Computed values

F3MnNa in #62 was studied in DFT-PBEsol, where its calculated band gap equals 2.05 eV.
In experiments on As2O3 (P21/c), the band gap is 4.0 eV (monoclinic). Within G0W0@r2SCAN, plus r2SCAN's shift by spin-orbit coupling, claudetite (As2O3) in P21/c (on the r2SCAN+rVV10 structure) is found to have a calculated band gap of 5.99 eV.
Experimentally, NiTi (P21/m) has a volume of 13.73 Å³/atom (diffraction). Within vdW-DF3-opt2, B2 NiTi in #221 is found to have a volume of 13.3 Å³/atom.
Within revPBE+D3, delta-CsI3Pb in #62 is found to have a calculated least direct gap of 2.63 eV.
Within revPBE, hauerite (MnS2) in #205 is found to have an isotropic shear modulus of 32.9 GPa, an isotropic Young's modulus of 80.8 GPa, an isotropic Poisson's ratio of 0.227, an elastic constant C11 of 93.0 GPa, an elastic constant C12 of 27.5 GPa and an elastic constant C13 of 27.5 GPa.
Experimentally, Pb3Sc5 (P63/mcm) has a volume of 23.90 Å³/atom (diffraction). Within DFT-PBE, Pb3Sc5 in #193 is found to have a volume of 24.6 Å³/atom.
B3HLiNaO8Si in #14 was studied in DFT-r2SCAN, where its cohesive energy equals 5.91 eV per atom.
Experimentally, TeTm (Fm-3m) has a band gap of 0.3 eV (approximate value). rock salt TeTm (valence configuration includes 4f) was studied in B3LYP, where its calculated band gap equals 1.51 eV.
Experimentally, AgBiCl6Cs2 (Fm-3m) has a C44 of 8.55 GPa (single crystal, 293 K, Brillouin light scattering). AgBiCl6Cs2 double perovskite in #225 was studied in optB86b-vdW, where its elastic constant C33 equals 49.9 GPa, its elastic constant C44 equals 8.6 GPa and its elastic constant C66 equals 8.6 GPa.
double perovskite AlNbO6Sr2 was studied in PBE0, where its calculated band gap equals 5.37 eV.
As measured, Fe2Nb (P63/mmc) has a formation enthalpy of -61.505 kJ/mol (298 K). Within PET-OMATPES (a learned potential that was trained on r2SCAN), at its own relaxed structure and not DFT's, C14 Laves phase Fe2Nb is found to have a formation energy of 0.01 eV/atom.
Ta4AlC3 in P63/mmc was studied in RPBE (remark: the same as without the splitting, since it is a metal in RPBE), where its highest phonon at Γ with LO-TO splitting equals 693 cm⁻¹.